Simulation summary

| compound | symmetry | theory | result | measured |
|---|---|---|---|---|
| W2AlSi3 | P4mm | G0W0@r2SCAN | hot-electron lifetime at 2 eV (G0W0) 13.2 fs; electron IMFP at 2 eV (G0W0) 8.5 nm; electron IMFP at 5 eV (G0W0) 1.9 nm; quasihole lifetime at 2 eV from one-shot GW 6.8 fs; inelastic mean free path (IMFP) of 2 eV holes from G₀W₀ 1.9 nm | - |
| Sc6GeTe5 | C2/m | r2SCAN+rVV10 | rigidity modulus 39 GPa; Young's modulus (Y) 99 GPa | - |
| WZ aluminium arsenide | - | G0W0 with spin-orbit coupling | calculated bandgap energy 2.7 eV | AlAs (F-43m): band gap = 2.16 eV (approximate) |
| triclinic Mo<sub>2</sub>GaNiO<sub>8</sub> | P1, no. 1 | r2SCAN+U | density ρ 5.87 g/cm³; ΔE vs. competing phases 36 meV/atom | - |
| cubic Al<sub>12</sub>W | Im-3, no. 204 | Meep, on r2SCAN | wire grid polarizer contrast ratio at 248 nm 25.1 dB; transmission of the wire grid at 248 nm 61 % | - |
| hexagonal TlKO<sub>2</sub> | P6<sub>3</sub>/mmc, no. 194 | Boltzmann equation in r2SCAN | relative coherence contribution to the lattice thermal conductivity at 300 K (BTE, r2SCAN) 6.00 %; anisotropy factor κ<sub>lat</sub>(max)/κ<sub>lat</sub>(min) at T = 300 K from the BTE with the r2SCAN meta-GGA 1.70; worst-direction phonon thermal conductivity k<sub>ph</sub> at 300 K (Boltzmann transport, r2SCAN) 3.00 W/m·K; mean phonon Γ/ω at 300 K (r2SCAN BTE) 4.30 %; κ<sub>l</sub>,avg at T = 300 K (r²SCAN) 4.4 W/m·K | - |
| wolframite indium orthotantalate | - | r2SCAN with the gap of HSE06, with independent particles | extinction coefficient k of the film at 532 nm 0.00; Re(ñ) of the film at 532 nm 2.11 | - |
| trigonal Sn<sub>2</sub>Bi<sub>2</sub>Te<sub>5</sub> | P-3m1, no. 164 | r2SCAN+rVV10 | V/N 34 A^3/atom | - |
| (21-31) rhombohedral Nb<sub>3</sub>TiO<sub>6</sub> surface | R-3, no. 148 | r2SCAN+U+rVV10 | E<sub>surf</sub> 1.4 J/m² | - |
| tetragonal Hf<sub>2</sub>Ge | I4/mcm, no. 140 | r2SCAN, from the Fermi surface | mean plasma frequency 3.79 eV | - |
| SrSb2O(BO3)2 | P63/m | G0W0 with spin-orbit coupling | calculated bandgap energy 4.8 eV | - |
| La6WO12 | R-3 | AMSET without the carriers' screening of phonons (r2SCAN's bands fitted to HSE06's, with spin-orbit coupling) | AMSET electron drift mobility at T = 900 K 0.0 cm²/(V s); AMSET-calculated power factor (PF) at 900 K, maximised over electron concentration 0.2 μW/(cm K²); AMSET thermopower at n = 10¹⁹ cm⁻³ and T = 900 K -585 μV K⁻¹; maximum figure of merit zT under electron doping at 900 K using an assumed lattice thermal conductivity 0.02; AMSET electron mobility along the second-best axis at 900 K 0.0 cm²/(V s); electron POP scattering rate at 900 K (undoped crystal) 461.2 per ps | - |
| orthorhombic AgAsSe | Pnma, no. 62 | r2SCAN+rVV10 | density ρ 5.78 g/cm³; ΔE vs. competing phases 48 meV/atom; crystal binding energy relative to isolated atoms 3.04 eV atom⁻¹; total density of states (TDOS) at E<sub>F</sub> 0.08 per eV per atom | - |
| (20-1) monoclinic Y<sub>5</sub>Te<sub>8</sub> surface | C2/m, no. 12 | r2SCAN+rVV10 | WF 4.6 eV | - |
| (211) tetragonal CrNb<sub>4</sub>Si<sub>3</sub> surface | I4/mcm, no. 140 | DFT (r2SCAN) | E<sub>surf</sub> 2.5 J/m² | - |
| HfGe2 | Cmcm | r2SCAN+rVV10 | V/N 18 A^3/atom | volume = 18.03 Å³/atom (diffraction) |